{"compound": "NbAuMg", "space_group": "P63/mmc", "method": "PBEsol+DMFT", "largest screened d-shell local moment in the paramagnetic phase [μB]": 0.345, "largest equal-time local magnetic moment of any d shell [μB]": 1.864, "ratio of the quasiparticle effective mass to the band mass": 1.236}
{"compound": "NbB2", "space_group": "#191", "system": "cell parameters taken from WB2", "method": "r2SCAN meta-GGA", "Debye temperature from elastic constants [K]": 898.5, "measured": "unstrained NbB2 (P6/mmm): Debye temperature = 846 K (polycrystal, calorimetric, low-temperature specific heat)"}